Simulation summary

Compound, Space group, System, Method, Remark, Result, observed
monoclinic CrTi2NbN4, Cm, spins up-up-down, HSE06, doubtful: it includes the strain energy of another functional's geometry, ΔE relative to the FM-initialised state 2.370 meV per Cr atom, -
trigonal Ta2HfS2Se4, P3m1, -, rev-vdW-DF2, -, R(589 nm) 26.61 %; RI at 589 nm 3.057; optical extinction coefficient at a wavelength of 589 nm 0.452; RI at 193 nm 2.053; optical extinction coefficient at a wavelength of 193 nm 2.062, -
tetragonal ruthenium diselenide, P42/mnm, -, HSE06, -, average volume per atom 19.8 Å^3/atom, RuSe2 (Pa-3): volume = 17.41 Å³/atom (diffraction)
tetragonal HfTiSi2O8, I-4m2, -, HSE06, -, calculated Eg 4.26 eV, -
hexagonal ZnNi5, P6/mmm, -, MS-B86bl, -, N(E) within ~0.2 eV of EF 0.987 states/eV per atom; spin polarization near EF -57.89 %; maximum local spin moment 0.654 μB, -
orthorhombic indium sesquioxide, Cmc21, "+3% biaxial strain in the (001) plane, other dimensions held", evGW0@r²SCAN, -, calculated lowest direct band-gap energy E_dir 2.598 eV, unstrained In2O3 (Ia-3): optical gap = 3.7 eV
Al3P2As, Immm, -, r²SCAN, -, average volume per atom 16.7 Å^3/atom, -
trigonal Pt3ZrTeSe7, P3m1, -, r²SCAN+D3(BJ), -, N(E) within ~0.4 eV of EF 0.219 states/eV per atom, -
CaNi2Sb2, P4/nmm, -, WC, doubtful: it includes the strain energy of another functional's geometry, ΔE relative to I4/mmm -33.44 meV/atom, -
rhombohedral TiMoS3Se, R3m, -, r²SCAN+rVV10, -, average volume per atom 19.2 Å^3/atom, -
monoclinic ZnTiP2O8, C2/m, -, MACE-MPA-0 (machine-learned potential), -, average volume per atom 12.6 Å^3/atom, -
cubic HfMnIrGe, F-43m, -, vdW-DF3-opt1, -, vL (polycrystal) 4.688 km s⁻¹; vt (polycrystal) 2.245 km s⁻¹; Debye temperature derived from elastic moduli 308.0 K, -
MAX-phase V2GaC, -, -1% biaxial strain in the (0001) plane, CHGNet 0.3.0 (machine-learned potential), -, average volume per atom 12.0 Å^3/atom, -
triclinic C6H2B2Cl2O4, P-1, at 2 GPa, rVV10, -, lowest optical phonon frequency at Γ (imaginary shown as negative) 81.65 cm-1, -
monoclinic Hf2ZrVMn2Si4, Cm, +2.4% uniaxial strain along [010], PBEsol, -, calculated Eg 0.00 eV, -
rhombohedral MgMnIn4Se8, R3m, -, PET-OMat-S (machine-learned potential), not the ground state, lowest optical phonon frequency at Γ (imaginary shown as negative) 36.50 cm-1, -